Computed values

With r2SCAN, we obtain for SrZnO2 (P4/mmm) a mean atomic volume of 13.9 Å3/atom. As measured, SrZnO2 (Pnma) has a volume of 13.90 Å³/atom (diffraction). Calculations on CdSiP2 (I-42d) with PET-OMat-S (machine-learned potential) yield a mean atomic volume of 21.7 Å3/atom. Calculations on orthorhombic AlCeNiSn3 (Cmcm, orthorhombic) with PBEsol yield a mean atomic volume of 21.1 Å3/atom. Calculations on orthorhombic In2Mg3Sn3 (Immm, orthorhombic) with r2SCAN yield a mean atomic volume of 24.0 Å3/atom. Calculations on LaNiO3 (R-3c) with PBEsol yield a mean atomic volume of 10.9 Å3/atom. Experimentally, it has a volume of 11.25 Å³/atom (diffraction). With PBEsol, we obtain for Sc6As4TeS (C2/m) (+1% uniaxial strain along [001]) a mean atomic volume of 20.2 Å3/atom. With r2SCAN, we obtain for Ta2TiO6 (C2/m) (C2/m order with 67% unlike pairs) a mean atomic volume of 11.6 Å3/atom. With PBEsol, we obtain for orthorhombic ordered HfSTe0.5Se0.5 (Imm2, orthorhombic) a mean atomic volume of 24.9 Å3/atom.